First-principles data

Experimentally, TlC4O2F2 (P-1) has a volume of 13.59 Å³/atom (293 K, diffraction). At the DFT-PBEsol level, TlC4O2F2 in P-1, no. 2 shows a volume per atom of 13.7 Å3/atom.

At the vdW-DF-C09 level, Y2FePt3Si4 in P-4m2 shows a calculated band gap E_g of 0.00 eV.

According to SevenNet-0 (machine-learned potential), NiRu2Nb in P4/mmm, no. 123 (-2.4% (100) biaxial strain) has a volume per atom of 14.0 Å3/atom.

According to MACE-MPA-0 (machine-learned potential), AlAu5 in Pmmn, no. 59 has a volume per atom of 17.6 Å3/atom.